First-principles data

MgZnO₂ (Pmn2₁), +0.8% biaxial strain in the (001) plane by r²SCAN -> volume 12.4 A^3/atom
HfTiSi (P4/nmm) by HISS -> volume 17.0 A^3/atom
HfGaAl (P4/nmm) by r²SCAN -> volume 17.3 A^3/atom
Hf₂VC (P6₃/mmc) by r²SCAN+D3(BJ) -> volume 15.8 A^3/atom
HfZr₃Pt₂ (P4mm) by r²SCAN+rVV10 -> volume 19.6 A^3/atom
TiZn₂Si (P4/mmm) by rSCAN -> volume 14.0 A^3/atom
molybdenum tribromide (R3̄c) by r²SCAN (remark: not the ground state) -> volume 27.1 A^3/atom [measured: MoBr3 (Pmmn): volume = 28.70 Å³/atom (298 K, diffraction)]
Gd₂MnFe₂ (Immm) by MACE-MPA-0 (machine-learned potential) (remark: doubtful: it relaxed to a cell whose proportions differ from the given one's by over 8%) -> volume 18.6 A^3/atom
CdLu₃N (Pm3̄m) by TM -> volume 20.5 A^3/atom
A15 Nb₃Rh, +1.5% biaxial strain in the (001) plane by HSE06 -> volume 17.2 A^3/atom [measured: unstrained Nb3Rh (Pm-3n): volume = 16.73 Å³/atom (diffraction)]
RbAlSbH (R3m) by GGA-PBEsol -> volume 26.8 A^3/atom
BaRhIrGa2 (I-4m2) by r²SCAN -> volume 20.6 A^3/atom
Sc₄Ir₃ (R3̄m) by r²SCAN+SOC -> volume 18.6 A^3/atom
Zr₃HfO₈ (I4̄2m) by GGA-PBEsol -> volume 11.1 A^3/atom
Cs₃SO₄H (P4̄3m) by GGA-PBEsol -> volume 23.1 A^3/atom
Sc₂InGaN₄ (Cmmm) by PET-OMAD-S (machine-learned potential) -> volume 11.1 A^3/atom
CsKGe2F6 (Pm) by r²SCAN -> volume 20.3 A^3/atom
wurtzite zinc(II) selenide (P6₃mc), +3% uniaxial strain along [1-100] by PET-MAD-S 1.6 (machine-learned potential) -> volume 23.1 A^3/atom [measured: unstrained ZnSe (P63mc): volume = 22.39 Å³/atom (diffraction)]
YRuZn₂ (I4/mmm) by optB88-vdW -> volume 17.2 A^3/atom
barium germanate (P2₁2₁2₁) by MACE-MPA-0 (machine-learned potential) -> volume 17.8 A^3/atom
MgTl2S4 (R-3m) by rVV10 -> volume 25.6 A^3/atom
TiNb₂Ru (F4̄3m), at 9 GPa by N12 -> volume 15.2 A^3/atom
SrNbP₂O₈ (C2/m) by r²SCAN+D3(BJ)-ATM -> volume 13.4 A^3/atom
Y2LuAlS6 (R3) by r²SCAN -> volume 22.6 A^3/atom
HfCo2Ga (Fm-3m) by GGA-PBEsol -> volume 13.2 A^3/atom
zinc-blende ZnS, +2% biaxial strain in the (110) plane by LDA+U -> volume 18.2 A^3/atom [measured: unstrained ZnS (F-43m): volume = 20.51 Å³/atom (diffraction)]
BaHfBi2 (R-3m), +1% biaxial strain in the (0001) plane by r²SCAN+SOC -> volume 34.4 A^3/atom
Li₂InGaS₃Se (P1) by r²SCAN -> volume 22.2 A^3/atom
Ga₅P₄Sb (Imm2), +0.5% biaxial strain in the (100) plane by PET-MAD-S 1.6 (machine-learned potential) -> volume 21.9 A^3/atom
CsSiTe3 (P-1) by r²SCAN -> volume 40.9 A^3/atom
InCu (Cmcm) by TPSS -> volume 17.3 A^3/atom
Pt4SeS3 (I-42m) by HISS -> volume 19.2 A^3/atom